{"formula": "ordered Sc0.5Ga0.25Al0.25N", "sg": "P3m1, trigonal", "case": "at a pressure of 3 GPa", "xc": "GGA-PBE", "lowest zone-center optical phonon frequency (negative if imaginary) [1/cm]": 97.20}
{"formula": "Sr3CdIrO6", "sg": "R-3c, rhombohedral", "case": "+1.6% equibiaxial strain in (0001)", "xc": "LDA", "max. atomic spin moment ms [μB]": 0.341, "average in-plane normal stress (+ tensile, − compressive) [GPa]": 3.421}
{"formula": "GaAl2BP4", "sg": "P3m1, trigonal", "xc": "PBE0@PBE", "theoretical electronic band gap [eV]": 2.18}
{"formula": "barium manganese trioxide (BaMnO3)", "sg": "R3m, rhombohedral", "xc": "r²SCAN", "volume [Å3/atom]": 12.9, "experiment": "BaMnO3 (P63/mmc): volume 13.54 Å³/atom (diffraction)"}
{"formula": "Hf4CN3", "sg": "C2/m, monoclinic", "xc": "optB88-vdW", "near-Fermi-level density of states (DOS, window half-width ≈ 0.2 eV) [states/eV per atom]": 0.270}
{"formula": "InGa2As2Sb", "sg": "P3m1", "case": "-1.2% uniaxial strain along [1-100]", "xc": "GGA-PBEsol", "mean strain normal to the load axis [%]": 0.304}
{"formula": "4H-carborundum", "case": "+0.8% uniaxial strain parallel to [1-100]", "xc": "GGA-PBEsol", "mean strain normal to the load axis [%]": -0.119}
{"formula": "PtPdSi2", "sg": "Pmc21", "case": "+3.6% biaxial strain in the (010) plane", "xc": "SevenNet-0 (machine-learned potential)", "strain energy [meV atom⁻¹]": 12.67, "average in-plane normal stress (+ tensile, − compressive) [GPa]": 3.599}
{"formula": "Ti6AlBSb", "sg": "P-6, hexagonal", "xc": "PET-OMat-S (machine-learned potential)", "volume [Å3/atom]": 16.3}
{"formula": "BaCaNb2O6", "sg": "P4/mmm", "xc": "GGA-PBE", "density of states at the Fermi energy [states/eV per atom]": 0.270}
{"formula": "Sr2TiFeO6", "sg": "Fm-3m, cubic", "case": "-1.5% uniaxial strain parallel to [110]", "xc": "SCAN", "remark": "doubtful: the run may have ended in a false, metastable or unconverged electronic or spin state", "near-Fermi-level density of states (DOS, window half-width ≈ 0.2 eV) [states/eV per atom]": 0.302, "spin polarization around the Fermi energy [%]": -100, "max. atomic spin moment ms [μB]": 1.611}
{"formula": "Ag5CuSn2", "sg": "Pmm2", "xc": "rSCAN", "remark": "doubtful: it includes the strain energy of another functional's geometry", "ΔHf [eV per atom]": 0.05}
{"formula": "copper dichloride (CuCl2)", "case": "free-standing 2D crystal, +1.5% in-plane uniaxial strain perpendicular to the shortest lattice vector", "xc": "PBEsol+U", "remark": "doubtful: it relaxed to a cell whose proportions differ from the given one's by over 8%", "EA [eV]": 6.04}
{"formula": "ordered ReSe0.75Te1.25", "sg": "P3m1, trigonal", "xc": "LDA", "net spin moment [μB per atom]": 0.00}
{"formula": "AlB5N3P3", "sg": "Amm2, orthorhombic", "xc": "rVV10", "volume [Å3/atom]": 15.4}
{"formula": "LiCoF4", "sg": "P21/c, monoclinic", "xc": "r²SCAN", "remark": "not the ground state", "volume [Å3/atom]": 10.6, "experiment": "volume 10.61 Å³/atom (diffraction)"}
{"formula": "Ta4Nb2N3", "sg": "C2/m", "xc": "SCAN", "remark": "doubtful: it includes the strain energy of another functional's geometry", "ΔHf [eV per atom]": -1.00}
{"formula": "Au4Co2Pd3Sb3", "sg": "P3m1, trigonal", "xc": "r²SCAN", "near-Fermi-level density of states (DOS, window half-width ≈ 0.4 eV) [states/eV per atom]": 0.660, "spin polarization around the Fermi energy [%]": -40.87, "max. atomic spin moment ms [μB]": 2.268}
{"formula": "FeCo3PtNi3", "sg": "P-4m2", "xc": "GGA-PBEsol", "ΔHf [eV per atom]": -0.04}
{"formula": "beta-trigermanium tetranitride", "case": "initial space group P63/m", "xc": "GGA-PBEsol", "remark": "doubtful: it includes the strain energy of another functional's geometry", "ΔHf [eV per atom]": -0.20, "experiment": "Ge3N4 (phase not stated): formation enthalpy -0.099 eV/atom (298 K)"}
{"formula": "PbHgS2", "sg": "P3m1, trigonal", "case": "lattice fixed to that of PbHgSe2", "xc": "r2SCAN+rVV10", "theoretical direct band gap [eV]": 0.746}
{"formula": "NaTl-type LiZn", "sg": "Fd-3m, cubic", "xc": "PBEsol+D3(BJ)", "near-Fermi-level density of states (DOS, window half-width ≈ 0.2 eV) [states/eV per atom]": 0.293, "average Fermi velocity [10⁵ m/s]": 10.44}
{"formula": "ordered VTiS3.5Se0.5", "sg": "P3m1, trigonal", "xc": "PET-OMat-S (machine-learned potential)", "remark": "doubtful: it includes the strain energy of another functional's geometry", "ΔHf [eV per atom]": -1.02}
{"formula": "Ga2AlN3", "sg": "P-3m1", "case": "at 3 GPa", "xc": "r²SCAN", "theoretical electronic band gap [eV]": 2.11, "experiment": "Ga2AlN3 (alloy, P63mc): band gap 4.09 eV (film, photoluminescence peak)"}
{"formula": "ordered Al0.5Ga0.5P0.75As0.25", "sg": "Pm, monoclinic", "xc": "r²SCAN", "ΔHf [eV per atom]": -0.59}
{"formula": "Cs4SnPb3Br12", "sg": "Im-3m, cubic", "xc": "LAK", "theoretical direct band gap [eV]": 1.949}
{"formula": "Cs2NaCuO2", "sg": "C2/m, monoclinic", "xc": "MACE-MPA-0 (machine-learned potential)", "incompressibility [GPa]": 15}
{"formula": "Th3Si2", "sg": "P4/mbm", "xc": "GGA-PBEsol", "lowest zone-center optical phonon frequency (negative if imaginary) [1/cm]": 64.38}
{"formula": "VFe2PtSb8", "sg": "P2/m, monoclinic", "xc": "GGA-PBE", "max. atomic spin moment ms [μB]": 1.920}
{"formula": "ordered Sn0.25Si0.75O2", "sg": "Pmmm, orthorhombic", "xc": "GGA-PBEsol", "d_max from Si to its first coordination shell [Å]": 1.902}
{"formula": "Sc2InY2N5", "sg": "R-3m, rhombohedral", "xc": "GGA-PBEsol", "CBM effective mass [m_e]": 0.31}
{"formula": "sodium indate (NaInO2)", "sg": "R-3m, rhombohedral", "xc": "LDA+U", "theoretical electronic band gap [eV]": 0.86, "experiment": "NaInO2 (rhombohedral delafossite, R-3m): band gap 3.9 eV (powder, diffuse reflectance spectroscopy)"}